First-principles data

KYSe2 in R-3m was studied in evGW0@r²SCAN, where its calculated band gap equals 3.6 eV.

Within DFT-PBEsol, Cd3HgS2Se2 in R3m (-0.8% biaxial strain in the (11-20) plane) is found to have a cell volume per atom of 26 A^3/atom.

cubic MoCu3S4 (molybdenum copper sulfide) in P-43m (constrained to the MoCu3Se4 lattice) was studied in DFT-PBEsol, where its magnetic moment equals 0.1 μB/atom.

Within DFT (LDA), CuMnO2 in P-1 (+2% biaxial strain in the (001) plane) is found to have a magnetic moment of 0.0 μB/atom.

La2ScNi9 in R-3m was studied in SOGGA (remark: doubtful: it includes the strain energy of another functional's geometry), where its ΔHf equals -0.3 eV/atom.

Within r²SCAN+D3(BJ), monoclinic C6H18SSi2 in C2/c is found to have a conduction-band effective mass of 0.54 m_e.

Ta2Ru2Al in P4/mbm was studied in DFT-PBEsol, where its electronic density of states near the Fermi level (within about 0.2 eV) equals 0.710 states/eV per atom.

orthorhombic Ca2Ga2O5 (calcium gallium oxide) in Ima2 (+2% (001) biaxial strain, out-of-plane dimension fixed) was studied in DFT-HSE06, where its calculated lowest direct bandgap equals 3.582 eV.

Within DFT-PBEsol, cubic CrIn intermetallic in Fd-3m is found to have a ΔHf of 0.5 eV/atom.

Mg2CdZnO4 in Pm was studied in DFT-PBEsol, where its lowest q = 0 optical phonon frequency ν_opt (minus sign if imaginary) equals 72.27 cm⁻¹, its relative permittivity εr (electronic contribution, averaged over directions) equals 4.062 and its zero-frequency electronic refractive index (directional average) equals 2.015.

As measured, unstrained NbSe2 (P63/mmc) has a volume of 21.44 Å³/atom (diffraction). Within HSE06+D3(BJ), 2H-niobium(IV) selenide (uniaxial [1-100] strain of +3%) is found to have a cell volume per atom of 21 A^3/atom.

Within MACE-MPA-0 (machine-learned potential), orthorhombic VCu3 intermetallic in Pmmn (remark: without LO-TO splitting) is found to have a highest optical phonon frequency at Γ of 230 cm⁻¹.

Within BEEF-vdW, Ti2RuRh5 in I4/mmm is found to have an electronic density of states near the Fermi level (within about 0.2 eV) of 1.084 states/eV per atom.

Ru3PtPdNi7 in Fmmm was studied in DFT-r2SCAN, where its cell volume per atom equals 12 A^3/atom.

tetragonal CrFe2Co intermetallic in I-4m2 was studied in PBEsol+DMFT, where its largest long-lived d-shell local moment in the paramagnetic state equals 0.681 μB, its largest unscreened (instantaneous) d-shell local moment equals 2.018 μB and its quasiparticle mass enhancement factor m*/mb equals 1.727.

Within DFT-PBEsol, tetragonal BaSrMg2Si2 (barium strontium magnesium silicide) in P4mm (uniaxial [100] strain of -1.2%) is found to have a cell volume per atom of 26 A^3/atom.

Within DFT-PBEsol, trigonal CaTlO6I in P312 is found to have a C33 of 93.67 GPa, a C44 of 34.03 GPa, a Poisson's ratio (Voigt–Reuss–Hill average) of 0.314, a longitudinal sound velocity vl (polycrystalline) of 4.760 km/s, a shear sound speed (polycrystalline) of 2.477 km/s and an elastic-constant Debye temperature TD of 341.5 K.

Within DFT-r2SCAN, tetragonal Zr4Ag3Au5 intermetallic in I4mm is found to have an electronic density of states near the Fermi level (within about 0.4 eV) of 0.388 states/eV per atom.

Experimentally, unstrained Ni0.2Mn0.8Al (alloy, Pm-3m) has a saturation moment per atom of 0.62 μB (4 K, vibrating sample magnetometry). tetragonal Mn4NiAl5 intermetallic in P4/mmm (under biaxial strain of -2% in the (100) plane) was studied in DFT-PBEsol, where its magnetic moment equals 0.9 μB/atom.

tetragonal HgCdSeTe in P-4m2 was studied in r²SCAN0, where its calculated lowest direct bandgap equals 1.305 eV.

Within mBEEF, monoclinic ScCrW4 intermetallic in Cm (P = 6 GPa) is found to have an electronic density of states near the Fermi level (within about 0.2 eV) of 0.660 states/eV per atom.

hexagonal BiTeF in P6_3mc was studied in PET-MAD-S 1.6+D3(BJ) (machine-learned potential), where its lowest q = 0 optical phonon frequency ν_opt (minus sign if imaginary) equals 12.44 cm⁻¹.

tetragonal krypton(II) fluoride in P4_2/mnm (P = 4 GPa) was studied in PBEsol+D3(BJ), where its cell volume per atom equals 17 A^3/atom.

monoclinic CuSnGeO5 in C2/c (constrained to the CdSnGeO5 lattice) was studied in DFT-HSE06, where its maximum site-projected spin moment equals 0.762 μB.